[RPBE] wurtz-stannite CdLi2GeS4: mean atomic volume = 22.8 Å³ per atom [lab value: volume = 21.10 Å³/atom (296 K, diffraction)]